Computed values

formula	symmetry	case	functional	volume [Å³/atom]	experimental value
MoTa	C2/m	-	GGA-PBEsol	16.4	-
Zr$_2$N	I4$_1$/amd	biaxial ε$_∥$ = +4.5%, (001) plane	PET-OMat-S (machine-learned potential)	17.4	-
GaTi$_4$B$_2$S	P$\bar{6}$m2	-	TM	13.8	-
chalcopyrite AlGaP$_2$	-	-	r2SCAN+D4	20.2	-
Hf$_6$TeSe$_3$	Amm2	-	HSE06+D3(BJ)	20.7	-
Y2NiIn	P4/mmm	-	GGA-PBEsol	22.1	-
ZnTi	P4/mmm	-	GGA-PBEsol	14.8	-
Mg2Y	I4/mmm	-	LDA	24.3	Mg2Y (P63/mmc): volume = 25.65 Å³/atom (diffraction)
SnMgF$_6$	Fm$\bar{3}$m	-	optB88-vdW	16.0	-
ThZnN$_2$	Pmmn	-	GGA-PBEsol	15.1	-
Al$_2$InN$_3$	P$\bar{3}$m1	at 3 GPa	r²SCAN	9.6	-
Hf$_3$Ca$_2$O$_8$	C2/m	-	r²SCAN	14.1	-
Li4S3OH4	Pm	-	MACE-MPA-0 (machine-learned potential)	14.0	-
MgCdHgSe3	Cm	-	PET-OMAD-S (machine-learned potential)	27.6	-
Al$_2$Rh$_3$Fe	P4/mmm	+1.5% strain applied along the [100] axis	HSE	13.3	-
Ga$_2$In$_2$PSb$_3$	P3m1	-	GGA-PBEsol	29.2	-
Cd2Sn2AsP2Sb	C2	-	PET-OMAD-S (machine-learned potential)	27.8	-
Zn$_2$Ca$_2$SeS$_3$	C2	-	BEEF-vdW	24.4	-
Pd$_2$In$_5$Sr	Immm	-	r²SCAN	23.6	-
PtTiSi	F$\bar{4}$3m	-	AM05	16.5	-
PbMgSe$_2$	P$\bar{3}$m1	-	LDA	23.8	-
ZnAlGa$_2$Fe$_8$	P$\bar{1}$	-	HSEsol	12.3	-
PbCuGeAs$_3$	P1	-	HISS	24.1	-
SiGe$_7$	P$\bar{4}$m2	-2% strain applied along the [110] axis	GGA-PBEsol	22.2	-
Si$_3$C	P3m1	at 6 GPa	PET-MAD-S 1.6 (machine-learned potential)	13.9	-
LuLaNSeF	C2/m	-	AM05	20.3	-
AlCuSeTe	Cc	-	PET-OMAD-S (machine-learned potential)	24.0	-
MgPb2I6	C2/m	+1.5% uniaxial strain along [010]	optB88-vdW	41.5	-
YNaS$_2$	P$\bar{3}$m1	-	WC	22.6	YNaS2 (R-3m): volume = 22.49 Å³/atom (302 K, diffraction)
In$_2$AgNb	P4/mmm	-	LDA	18.3	-
Hf3TaN4	Pmm2	+1.5% uniaxial strain along [100]	MACE-MPA-0 (machine-learned potential)	11.4	-
In$_2$Co$_2$Ge	P$\bar{3}$m1	-	r²SCAN	15.9	-